Calculated properties

Formula; Symmetry; System; Theory; Remark; Result; lab value
FeNi3B2(110) surface; Fmm2; 5.4 Å thick layer; DFT-LDA; not the ground state; "density of states within about 0.2 eV of the Fermi energy 0.878 states/eV per atom; spin polarization near the Fermi level -51.13 %; largest single-site spin moment (m_max) 2.715 Bohr magnetons"; -
HfZrC2; P4/mmm; -; DFT-LDA; doubtful: it includes the strain energy of another functional's geometry; E_f -0.96 eV atom⁻¹; -
Sc2InN3; P-3m1; substitutional C on the N site (next to 6 Sc), on 1 of 12 sublattice sites; DFT (PBEsol); -; substitutional energy 3.93 eV; -
zinc-blende CdTe; F-43m; substitutional In on the Cd site, on 1 of 16 sublattice sites; PW91; doubtful: it includes the strain energy of another functional's geometry; substitutional energy 0.88 eV; -
MgCdS2; P3m1; -; DFT (PBE); -; calculated E_g 1.93 eV; -
HfZrW4; F-43m; neutral W-site vacancy, 24-atom supercell; DFT (PBE); -; density of states within about 0.4 eV of the Fermi energy 0.730 states/eV per atom; -
PtZnGa2Al2; R3m; -; SevenNet-l3i5 (machine-learned potential); -; wavenumber of the lowest-lying optical phonon at the Brillouin zone centre (negative if imaginary) 46.52 1/cm; -
tetrataenite (FeNi); -; -; r2SCAN meta-GGA; doubtful: the cell and its end members may not have kept one structure; ΔH_mix from the Fm-3m end members Ni and Fe -477.4 meV/atom; -
InTe; -; sheet; DFT (PBE); -; ionization potential 5.40 eV; -
Ge3Si3N8; P-6; -; DFT (PBEsol); -; "calculated maximum bandgap in the neighbourhood of the Fermi energy 3.184 eV; calculated energy separation between the highest filled and lowest empty states 3.184 eV"; -
GeSi9C4; Cm; neutral C-on-Si antisite (site 9 of 9), 42-atom supercell, elemental reference states; MACE-MPA-0 (machine-learned potential); doubtful: it relaxed to a cell whose proportions differ from the given one's by over 8%; E_form 0.79 eV; -
MnBi2Te4; R-3m; two-dimensional (2D) nanosheet, 1-layer slab; SevenNet-l3i5+D3(BJ) (machine-learned potential); -; cleaving energy 0.45 J m-2; -
TiMoN2; P-6m2; -; DFT (PBE); without LO-TO splitting; ω_max(Γ) 581 1/cm; -
Rb2Pd3Se4(010) surface; Fddd; 8.5 Å thick layer; r2SCAN meta-GGA; -; work function Φ 4.48 eV; -
CdHg2SeTe2; P3m1; (11-20) surface, 9.2 Å film; r2SCAN+rVV10; -; calculated E_g 1.14 eV; -
GaSc3N4; Pmm2; substitutional Si on the Ga site, on 1 of 4 sublattice sites; DFT (PBEsol); -; "calculated maximum bandgap in the neighbourhood of the Fermi energy 1.167 eV; calculated energy separation between the highest filled and lowest empty states 0.000 eV"; -
ZrSi4GeN8; I-4; neutral Ge-on-Si antisite, 28-atom cell, from the pure elements; DFT (PBEsol); doubtful: it includes the strain energy of another functional's geometry; E_form 2.58 eV; -
zinc-blende ZnSe(110) surface; -; 8.0 Å thick layer; r2SCAN meta-GGA; -; E_vac − E_CBM 3.56 eV; electron affinity 4.12 eV ((110) face, photoemission ionisation energy minus band gap)
In2AlGaP4; Cm; -; GFN1-xTB (tight binding); -; bulk modulus K 71 GPa; -
HfTiGe2Si2; F222; -; DFT (PBE); -; Θ_D (elastic) 461.3 K; -
Nb2AsP; Imm2; -; DFT (PBEsol); -; "density of states within about 0.2 eV of the Fermi energy 0.173 states/eV per atom; ⟨v_F⟩ 3.098 10⁵ m/s; G_H 107.6 GPa; Hill-averaged Young's modulus 271.5 GPa; Poisson's ratio ν_H in the Hill approximation 0.261; polycrystalline P-wave velocity 6.704 km s⁻¹"; -
SrCo2As2(101) surface; I4/mmm; 7.4 Å thick layer; DFT (PBEsol); -; work function Φ 4.03 eV; -
WMoSSe3; Cm; substitutional Sb on the S site (next to 1 Mo and 2 W), on 1 of 4 sublattice sites; PBE+D3(BJ); -; "a-axis lattice constant 25.79 Å; b-axis lattice constant 3.274 Å; lattice constant c 5.665 Å; avg. dopant–NN distance (3 neighbors) 2.729 Å; relative change in volume per atom 1.208 %"; -
YOI; P4/nmm; -; DFT-LDA; -; calculated E_g 3.26 eV; -